{"compound": "Fe3Ni6GeSi2", "space_group": "P-3m1", "method": "AM05", "net magnetic moment μ [Bohr magnetons per atom]": 0.76}
{"compound": "InGaNSb", "space_group": "Pmm2", "method": "PBEsol", "remark": "doubtful: the pseudopotential, basis or grid may have caused an error", "lowest optical phonon frequency at Γ (imaginary shown as negative) [cm-1]": -50.25}
{"compound": "Ag3AsS3", "space_group": "R3c", "method": "PBEsol", "orientationally averaged electronic relative permittivity εr,∞": 9.714, "zero-frequency electronic refractive index (directional average)": 3.117, "measured": "electronic permittivity = 6.3 (proustite, along c, 295 K), refractive index = 2.98 (single crystal, at 633 nm, light polarisation listed as parallel, [001] acoustic wave)"}
{"compound": "W2MoO9", "space_group": "Cmmm", "method": "MACE-MPA-0 (machine-learned potential)", "shear modulus (VRH average) [GPa]": 94.67, "Young's modulus (Voigt–Reuss–Hill average) [GPa]": 236.9}
{"compound": "Hg2Zn2S3Se", "space_group": "P3m1", "method": "HSE06+D3(BJ)", "computed Eg^dir [eV]": 0.795}
{"compound": "Li2ZrSeO6", "space_group": "R3", "method": "PBEsol", "remark": "doubtful: two programs disagree under PBEsol", "formation energy per atom [eV/atom]": -1.95}
{"compound": "Zn2GeSiN4", "space_group": "Pc", "system": "ε_biax = +0.75% in the (001) plane", "method": "SevenNet-0 (machine-learned potential)", "volume [Å3/atom]": 11.2}
{"compound": "Al4P2AsSb", "space_group": "Cm", "method": "PET-OMat-S (machine-learned potential)", "Debye characteristic temperature from elastic data [K]": 400.6}
{"compound": "Heusler Ni2MnSb", "space_group": "Fm-3m", "method": "WC", "D(E) averaged from about 0.2 eV below to about 0.2 eV above EF [states/eV per atom]": 0.587, "⟨vF⟩ [10⁵ m/s]": 4.316, "near-EF spin polarization [%]": -10.76, "maximum site-projected spin moment [μ_B]": 3.597}
{"compound": "MoSSe", "system": "sheet, +3.6% uniaxial strain along a shortest lattice vector, other dimensions held", "method": "GFN1-xTB (tight binding)", "strain energy [meV/atom]": 9.585, "uniaxial membrane stress (negative in compression) [N/m]": 2.563}
{"compound": "In2O3 (indium oxide)", "space_group": "P-3m1", "method": "PBE", "lowest optical phonon frequency at Γ (imaginary shown as negative) [cm-1]": 89.56}
{"compound": "ZnO", "space_group": "F-43m", "system": "+3% uniaxial strain along [111]", "method": "Tersoff (force field)", "remark": "without LO-TO splitting", "highest optical phonon frequency at Γ [cm-1]": 649, "measured": "ZnO (P63mc): highest zone-centre phonon = 552 cm⁻¹ (the silent B1 mode, at 10 K, by inelastic neutron scattering, on a single crystal)"}